Simulation summary

DFT-r2SCAN gives BaSrNb$_6$O$_{12}$ (barium strontium niobium oxide) (R3m, #160) a mean density of states in a window of roughly ±0.4 eV centred on E$_F$ of 0.371 states/eV per atom and a mixing energy relative to SrNb$_3$O$_6$ and BaNb$_3$O$_6$ in the R3m structure of -6.913 meV atom⁻¹.
DFT-PBEsol predicts that a two-dimensional crystal of WSeTe (Pm, #6) (2-layer stack) has an electron affinity of 3.7 eV.
DFT-r2SCAN predicts that the (001) surface of HfTiO4 (P2/c) (10.3 Å film) has an electron affinity of 3.6 eV.
DFT-PBEsol predicts that a neutral P monovacancy (site 2 of 2) in MgSiP$_2$O$_8$ (Amm2, #38) (24-atom host supercell) (remark: doubtful: the moment doesn't fit the electron count, so bands are partly filled on this k-mesh) has a cell spin magnetic moment of 2.384 μB and a highest spin moment of any atom of 0.681 μB.
DFT-PBE predicts that the (11-20) surface of HgZnSeTe (R3m) (6.6 Å film) has a surface energy per unit area of 0.1 J/m^2.
DFT-PBE gives an Al substitutional on Sn in SnSi$_2$O$_6$ (C2, #5) (1/4 substitution) a cell spin magnetic moment of 1 μB and a highest spin moment of any atom of 0.133 μB.
In the lab, NiPS3 (C2/m) shows an ionisation energy of 6.2 eV (UV photoelectron spectroscopy). DFT-r2SCAN predicts that a two-dimensional crystal of nickel thiophosphate (C2/m, #12) (1-layer slab) (remark: not the ground state) has a VBM depth below vacuum of 5.6 eV.
DFT-r2SCAN gives a neutral Ag monovacancy (site 1 of 2) in Ag$_3$Zn$_3$Ge$_2$ (silver zinc germanide) (Pmm2, #25) (32-atom host supercell) (remark: doubtful) a mean density of states in a window of roughly ±0.4 eV centred on E$_F$ of 0.275 states/eV per atom.
DFT-PBEsol gives Sr$_4$As$_2$O(100) (I4/mmm, #139) (9.6 Å thin film) a VBM depth below vacuum of 2.6 eV.
HSE06@PBE gives a two-dimensional crystal of red mercury(II) iodide (3-layer stack) a VBM depth below vacuum of 6.6 eV.
DFT-PBE predicts that RuCuAl2 (Cmme) (remark: doubtful: it includes the strain energy of another functional's geometry) has a formation energy per atom of -0.5 eV atom⁻¹.
DFT-PBE predicts that the (001) surface of monoclinic CuF2 (P21/c) (4.7 Å film) (remark: doubtful) has a mean density of states in a window of roughly ±0.2 eV centred on E$_F$ of 1.005 states/eV per atom.